Calculations on Al_Sn in trigonal HfTaSnSe6 (P3m1, #156) (1 in 4) with r2SCAN+D3(BJ) yield an a-axis length of 3.665 Å, a c-axis length of 18.56 Å, a mean dopant–neighbour distance over the 6 closest atoms of 2.561 Å and a volume change per atom of -1.849 %.

Calculations on monoclinic Sr2Pt2Sn (C2/c, #15) with r2SCAN meta-GGA yield an a-axis length of 10.18 Å, a b-axis length of 5.982 Å, a c-axis length of 8.443 Å, a volumetric mass density of 9.063 g/cm³, an avg. NN distance r_NN of 2.910 Å and a β (conventional cell) of 102.7 deg.

Calculations on SrCa3Au4 (P4/mmm) with r2SCAN meta-GGA yield an a-axis length of 5.199 Å and a c-axis length of 7.263 Å.

With r2SCAN meta-GGA, we obtain for Cr substituting for Nb in NbAs2 (C2/m) (6.25% Cr) an a-axis length of 9.353 Å, a b-axis length of 3.415 Å, a c-axis length of 7.826 Å, a mean dopant–neighbour distance over the 11 closest atoms of 2.840 Å and a volume change per atom of -0.574 %.

Calculations on orthorhombic Pt5In (Cmmm, #65) with r2SCAN meta-GGA yield an a-axis length of 4.022 Å, a b-axis length of 11.96 Å, a c-axis length of 3.962 Å, a volumetric mass density of 19.00 g/cm³, an avg. NN distance r_NN of 2.791 Å and a min. internuclear distance of 2.777 Å.

With r2SCAN meta-GGA, we obtain for Fe_Co in tetragonal Ru2CoCu2Al5 (P4mm, #99) (1 in 4) (remark: doubtful) an a-axis length of 2.967 Å, a c-axis length of 14.55 Å, a mean dopant–neighbour distance over the 14 closest atoms of 2.686 Å and a volume change per atom of 0.097 %.

Calculations on rhombohedral Zr3VSe8 (R-3m, #166) with rVV10 yield an a-axis length of 7.468 Å, a c-axis length of 18.98 Å, a volumetric mass density of 5.199 g/cm³, an avg. NN distance r_NN of 2.642 Å and an average interlayer spacing of 6.325 Å.

Calculations on ZnAl (P4/mmm) with r2SCAN meta-GGA yield an a-axis length of 2.799 Å, a c-axis length of 3.911 Å, a volumetric mass density of 5.006 g/cm³, an avg. NN distance r_NN of 2.782 Å and a min. internuclear distance of 2.782 Å.

Calculations on Cu_Rh in rhombohedral BaRhPt2Ga4 (R-3m, #166) (1 in 4) with r2SCAN meta-GGA yield an a-axis length of 4.279 Å, a c-axis length of 29.20 Å, a mean dopant–neighbour distance over the 8 closest atoms of 2.655 Å and a volume change per atom of 0.575 %.

With r2SCAN meta-GGA, we obtain for tetragonal Ti5S4 (I4/m, #87) an a-axis length of 9.383 Å and a c-axis length of 3.364 Å.

With r2SCAN meta-GGA, we obtain for BeAl6P2As5 (C2) (close pair) an a-axis length of 5.553 Å, a b-axis length of 38.70 Å, a c-axis length of 5.571 Å and a shortest Be–Be distance of 3.649 Å.

With r2SCAN meta-GGA, we obtain for Au_Co (site 3 of 3) in tetragonal Co4Ni3Ag (P-4m2, #115) (1 in 16) an a-axis length of 3.634 Å, a c-axis length of 7.087 Å, a mean dopant–neighbour distance over the 12 closest atoms of 2.627 Å and a volume change per atom of 2.010 %.

With r2SCAN meta-GGA, we obtain for Bi_Ti in tetragonal Hf2TiSiO8 (I-4m2, #119) (1 in 4) an a-axis length of 6.679 Å, a c-axis length of 6.239 Å, a mean dopant–neighbour distance over the 4 closest atoms of 2.082 Å and a volume change per atom of 1.173 %.

Calculations on rhombohedral Zr2Ti2CN3 (R3m, #160) with DFT (PBEsol) yield an a-axis length of 3.125 Å, a c-axis length of 30.51 Å, a volumetric mass density of 6.412 g/cm³, an avg. NN distance r_NN of 2.181 Å and a min. internuclear distance of 2.146 Å.

With r2SCAN meta-GGA, we obtain for Ga substituting for Ni in Nb3NiS6 (P6322) (1 in 4) an a-axis length of 5.813 Å, a c-axis length of 12.01 Å, a mean dopant–neighbour distance over the 6 closest atoms of 2.460 Å and a volume change per atom of 0.754 %.

Calculations on rhombohedral Ga8PAs4Sb3 (R3m, #160) with r2SCAN meta-GGA yield an a-axis length of 4.116 Å and a c-axis length of 80.72 Å.

With r2SCAN meta-GGA, we obtain for Y_Lu in cubic LiLuNiSn (F-43m, #216) (1 in 8) an a-axis length of 6.433 Å, a mean dopant–neighbour distance over the 8 closest atoms of 2.811 Å and a volume change per atom of 0.639 %.

Calculations on tetragonal CsCaHCl2 (P4/mmm, #123) with HSE06 hybrid DFT yield an a-axis length of 5.558 Å, a c-axis length of 4.508 Å, a volumetric mass density of 2.920 g/cm³, an avg. NN distance r_NN of 2.729 Å and a mean interatomic distance between chlorine and its 2 nearest neighbouring atoms of 2.779 Å.

With r2SCAN meta-GGA, we obtain for P_Te (site 7 of 8) in monoclinic MgCd6HgTe8 (Pm, #6) (1 in 16) an a-axis length of 7.925 Å, a b-axis length of 4.604 Å, a c-axis length of 15.29 Å, a mean dopant–neighbour distance over the 4 closest atoms of 2.512 Å and a volume change per atom of -2.208 %.

Calculations on tetragonal Mn8Si (I4/mmm, #139) with r2SCAN meta-GGA yield an a-axis length of 7.392 Å, a c-axis length of 3.483 Å, a volumetric mass density of 8.159 g/cm³, an avg. NN distance r_NN of 2.380 Å and a mean interatomic distance between silicon and its 12 nearest neighbouring atoms of 2.512 Å.

With r2SCAN+D3(BJ), we obtain for trigonal Hf4S2Se5Te (P3m1, #156) an a-axis length of 3.742 Å and a c-axis length of 24.86 Å.

Calculations on rhombohedral ordered GaSe0.5S0.5 (R3m, #160) with r2SCAN+D3(BJ) yield an a-axis length of 3.667 Å and a c-axis length of 23.65 Å.

Calculations on tetragonal Mn3Fe3Co2Ni4 (P4mm, #99) with DFT (PBEsol) yield an a-axis length of 2.438 Å and a c-axis length of 21.15 Å.

With r2SCAN meta-GGA, we obtain for tetragonal MgTiNi (P4/nmm, #129) an a-axis length of 3.006 Å, a c-axis length of 10.37 Å, a volumetric mass density of 4.637 g/cm³, an avg. NN distance r_NN of 2.588 Å and a min. internuclear distance of 2.527 Å.

With r2SCAN meta-GGA, we obtain for Ta5GaB2 (Fmmm) an a-axis length of 8.849 Å, a b-axis length of 8.849 Å and a c-axis length of 11.65 Å.

Calculations on Fe_Mo in hexagonal Mo2Ga2C (P6_3/mmc, #194) (1 in 16) with r2SCAN meta-GGA yield an a-axis length of 3.036 Å, a c-axis length of 17.96 Å, a mean dopant–neighbour distance over the 3 closest atoms of 2.047 Å and a volume change per atom of -0.551 %.

Calculations on Cd_Pd in tetragonal PdAuAgIn (I-4m2, #119) (12.5% Cd) with DFT (PBEsol) yield an a-axis length of 4.184 Å, a c-axis length of 7.834 Å, a mean dopant–neighbour distance over the 12 closest atoms of 2.931 Å and a volume change per atom of 1.293 %.

With DFT (PBEsol), we obtain for P substituting for Ge in Cu2GeSe3 (Cm) (1 in 5) an a-axis length of 6.740 Å, a b-axis length of 11.57 Å, a c-axis length of 4.042 Å, a mean dopant–neighbour distance over the 4 closest atoms of 2.400 Å and a volume change per atom of -0.715 %.

Calculations on Se_Ga (6-fold site) in monoclinic Ga2O3 (1 in 16) with r2SCAN meta-GGA yield an a-axis length of 12.38 Å, a b-axis length of 3.075 Å, a c-axis length of 5.865 Å, a mean dopant–neighbour distance over the 6 closest atoms of 2.091 Å and a volume change per atom of 3.346 %.

Calculations on monoclinic HZn2BO4 (P2_1, #4) with HSE06 hybrid DFT yield an a-axis length of 5.778 Å, a b-axis length of 4.938 Å and a c-axis length of 7.121 Å. Experiment gives it a = 5.731, b = 4.952, c = 6.881 Å (single crystal, 293 K, single-crystal X-ray diffraction, on the paper's own axes).

Calculations on tetragonal ordered Ge0.4Si0.6 (I-4m2, #119) with r2SCAN meta-GGA yield an a-axis length of 3.909 Å and a c-axis length of 27.64 Å.

Calculations on orthorhombic In3Al2N2P3 (Imm2, #44) with HSE06 hybrid DFT yield an a-axis length of 3.757 Å, a b-axis length of 3.844 Å, a c-axis length of 26.17 Å, a volumetric mass density of 4.563 g/cm³, an avg. NN distance r_NN of 2.254 Å and a min. internuclear distance of 2.045 Å.